Computed values

[DFT-HSE06] tetragonal Hf2SiGeO8 (space group I-4m2): hole conductivity effective mass (directional harmonic mean) = 2.661 m₀, excess enthalpy over a mechanical mixture of I41/amd HfSiO4 and I41/amd HfGeO4 = 5.968 meV per atom
[SG4] orthorhombic Ag6InAu (space group Pmm2): near-Fermi-level density of states (DOS, window half-width ≈ 0.4 eV) = 0.285 states/eV per atom
[DFT-r2SCAN] monoclinic ZnSn4 (space group C2/c), neutral Ar at an interstitial site, supercell size: 30 atoms (remark: doubtful: the cells may differ in a second way, such as a distortion that only some of them made, so their differences needn't come from the stated change): near-Fermi-level density of states (DOS, window half-width ≈ 0.4 eV) = 0.421 states/eV per atom
[MGGAC] rhombohedral BaAgZn2 (space group R3m): near-Fermi-level density of states (DOS, window half-width ≈ 0.2 eV) = 0.578 states/eV per atom, mean Fermi velocity ⟨vF⟩ = 5.517 10⁵ m/s
[DFT (LDA)] monoclinic Nb2Sn4S6Se5Cl (space group Cm), close dopant pair (remark: doubtful: the average over energy may be far from the value at the Fermi level itself, and can even change the other way): near-Fermi-level density of states (DOS, window half-width ≈ 0.4 eV) = 0.199 states/eV per atom
[vdW-DF-C09] Ba2Ir2BSn2 (space group C2/m): near-Fermi-level density of states (DOS, window half-width ≈ 0.4 eV) = 0.418 states/eV per atom
[DFT-HSE06] (101) tetragonal CrPt5 surface (space group P4/mmm), 10.6 Å thick: near-Fermi-level density of states (DOS, window half-width ≈ 0.2 eV) = 0.597 states/eV per atom, DOS spin polarization near EF = 33.93 %, largest on-site spin moment = 3.550 μB
[r²SCAN+SOC] hexagonal Zr2BTe (space group P6_3/mmc), neutral Te vacancy defect, 32-atom cell, μi = μi(pure element): energy of formation = 3.37 eV
[DFT-r2SCAN] BaIrAs2 (space group Cmcm): computed E_gap = 0.00 eV
[DFT-PBEsol] tetragonal Fe7Co (space group P4/mmm), Al-on-Fe substitution (site 1 of 4), substitution level 1/28: near-Fermi-level density of states (DOS, window half-width ≈ 0.4 eV) = 0.831 states/eV per atom, DOS spin polarization near EF = 19.33 %, net μ_spin per cell = 68.15 μB, largest on-site spin moment = 2.449 μB
[DFT-PBEsol] Al2O3 (space group C2/c), (010) surface, 11.5 Å film: ionization potential (IP) = 7.10 eV
[HISS] CsCdAs, (100) thin film, thickness t ≈ 9 Å (ordered-cell indices), Sb substitution at the outermost As sites: computed E_gap = 1.03 eV
[optB86b-vdW] tetragonal Ti3MoRuCo (space group P4mm): near-Fermi-level density of states (DOS, window half-width ≈ 0.4 eV) = 0.809 states/eV per atom
[DFT-PBEsol] D023 MgAg3 (space group I4/mmm): volume = 16.9 Å³ per atom; vs experimental value: MgAg3 (Pm-3m): volume = 17.34 Å³/atom (diffraction)
[AM05] rhombohedral Sr3Ta2O8 (space group R-3m): computed E_gap = 4.25 eV
[DFT-r2SCAN] monoclinic Pd2AsSe (space group P2_1/c), neutral Se interstitial, supercell size: 32 atoms: maximum host-atom displacement Δr_max = 0.831 angstrom